DFT results

cubic sodium hexafluoroantimonate (space group #225) was studied in PET-OMAD-S+D3(BJ) (machine-learned potential), where its atomic volume equals 18 Å3/atom. Experimentally, NaSbF6 (Fm-3m) has a volume of 17.13 Å³/atom (diffraction).
Within DFT-PBEsol, hexagonal strontium zirconium selenide (space group #194) (remark: doubtful) is found to have a mean density of states in a window of roughly ±0.2 eV centred on EF of 0.275 states/eV per atom.
AgCuCd2 (space group P4/mmm) was studied in DFT-PBE, where its calculated density equals 9.166 g/cm3, its mean nearest-neighbour distance equals 2.830 Å, its unit cell dimension a equals 3.121 Å, its cell length c equals 7.368 Å and its mean Cd-site bond distance (CN = 13) equals 2.992 Å.
Within MACE-MPA-0 (machine-learned potential), orthorhombic Cu₃NbSe₂S₂ (space group #35) ((001)-plane biaxial strain: -0.5%) is found to have a strain energy of 0.321 meV/atom and an average in-plane stress (tensile positive) of -0.462 GPa.
trigonal ordered Na₀.₅Li₀.₅S (space group #156) was studied in PBE+D3(BJ)-ATM, where its atomic volume equals 19 Å3/atom.
tetragonal thallium gallium telluride (space group #140) (-3% axial strain in the [001] direction) was studied in MACE-MPA-0 (machine-learned potential), where its atomic volume equals 32 Å3/atom. In experiments on unstrained TlGaTe2 (I4/mcm), the volume is 30.48 Å³/atom (diffraction).
cubic NiCd₃ intermetallic (space group #221) was studied in DFT-PBE, where its atomic volume equals 18 Å3/atom.
Within DFT-PBE, β-potassium carbonate (+1.5% axial strain in the [010] direction) is found to have a strain energy of 0.638 meV/atom and a uniaxial tensile stress (negative in compression) of 0.730 GPa.
Within PBE+U, Mn2SO6 (space group P42/mnm) is found to have a maximum local spin moment of 3.850 Bohr magnetons.
hexagonal zirconium nitride (space group #194) (-1% axial strain in the [11̄00] direction) was studied in DFT-PBE, where its mean density of states in a window of roughly ±0.2 eV centred on EF equals 0.278 states/eV per atom, its strain energy equals 1.685 meV/atom and its uniaxial tensile stress (negative in compression) equals -4.216 GPa.
Within DFT-PBE, an atomically thin sheet of tin indium telluride SnIn₂Te₄ is found to have a mean density of states in a window of roughly ±0.2 eV centred on EF of 0.252 states/eV per atom.
trigonal ordered Mg₀.₅Zn₀.₅S₀.₅Se₀.₅ (space group #156) (under an applied pressure of 1.5 GPa) was studied in DFT-PBEsol, where its electron band mass equals 0.18 m0.
Within DFT-PBEsol, ScAl3B2N6 (space group Cm) is found to have a calculated density of 3.164 g/cm3, a mean nearest-neighbour distance of 1.678 Å, a unit cell dimension a of 11.76 Å, a b of 2.800 Å, a cell length c of 7.822 Å and a cell angle beta (conventional cell) of 109.3 °.
hexagonal sodium chloride (space group #186) (lattice fixed to that of AgCl) was studied in DFT-PBE, where its softest optical mode frequency at q = 0 (negative if unstable) equals 24.85 cm-1.
Within DFT-HSE06, a sheet of NiBrI (on the lattice of NiClI) is found to have a magnetization M of 0.7 μB per atom.
rhombohedral bismuth aluminum iron oxide Bi₂AlFeO₆ (space group #146) was studied in MACE-MPA-0 (machine-learned potential) (remark: not the ground state), where its arithmetic mean of the Voigt and Reuss shear moduli equals 48.40 GPa, its VRH-averaged elastic modulus E equals 125.8 GPa, its elastic stiffness constant C11 equals 220.6 GPa, its elastic stiffness constant C12 equals 106.4 GPa, its elastic stiffness constant C13 equals 38.21 GPa and its elastic stiffness constant C33 equals 164.9 GPa.
monoclinic indium gallium oxide InGaO₃ (space group #12) was studied in HSE06@PBE, where its computed Eg (direct) equals 3.032 eV. Experimentally, it has a band gap of 3.3 eV (β-Ga2O3 type, approximate).
Within WC, tetragonal cobalt platinum nickel silicide CoPt₂Ni₃Si₆ (space group #99) is found to have a mean density of states in a window of roughly ±0.4 eV centred on EF of 0.294 states/eV per atom.
tetragonal potassium nickel oxide K₂NiO₂ (space group #139) was studied in DFT-HSE06, where its magnetization M equals 0.4 μB per atom.
Within DFT-PBE, cubic vanadium carbide is found to have a heat of formation of -0.5 eV/atom. Experiment gives it a formation enthalpy of -100.9 kJ/mol (298 K).
Within DFT-PBE, orthorhombic lanthanum palladium silicide La₂PdSi₆ (space group #38) is found to have a mean density of states in a window of roughly ±0.2 eV centred on EF of 0.358 states/eV per atom.
Co3NiSi8 (space group R-3m) (-1% uniaxial strain along [11-20]) was studied in DFT-PBE, where its atomic volume equals 13 Å3/atom.
orthorhombic YAgSTe (space group #25) was studied in DFT-PBEsol (remark: doubtful: the gap is so narrow that the bands may be inverted), where its electron band mass equals 0.42 m0.
Within DFT-PBE, a sheet of BiTeI (+1.5% biaxial strain in its plane) is found to have a softest optical mode frequency at q = 0 (negative if unstable) of 58.30 cm-1.
tetragonal LiYSi₂O₆ (space group #123) (under an applied pressure of 4 GPa) was studied in HSE06@PBE, where its computed bandgap energy equals 6.4 eV.
Within Stillinger-Weber (force field), monoclinic ordered CdS₀.₂₅Se₀.₅Te₀.₂₅ (space group #6) (+0.75% axial strain in the [010] direction) is found to have an atomic volume of 29 Å3/atom.
monoclinic HfNbCN (space group #5) was studied in DFT-PBEsol, where its atomic volume equals 11 Å3/atom.
LiAlTe2 (space group R3m) was studied in DFT-PBEsol, where its reciprocal of the direction-averaged inverse hole effective mass equals 0.462 m0.
monoclinic ordered AlP₀.₅As₀.₅ (space group #8) (lattice fixed to that of Ga₂PAs) was studied in DFT-r2SCAN, where its reciprocal of the direction-averaged inverse hole effective mass equals 0.312 m0.
MgCu₂ Laves phase (under an applied pressure of 20 GPa) was studied in SevenNet-l3i5 (machine-learned potential) (remark: without LO-TO splitting), where its highest phonon wavenumber at q = 0 (without LO–TO splitting) equals 413 cm-1.
orthorhombic lead calcium iron oxide Pb₂CaFeO₄ (space group #47) was studied in DFT-PBE, where its magnetization M equals 0.4 μB per atom.
LaAgTi2O6 (space group P4/mmm) (+1.2% biaxial strain in the (001) plane) was studied in DFT-PBEsol, where its strain energy equals 3.117 meV/atom and its average in-plane stress (tensile positive) equals 3.803 GPa.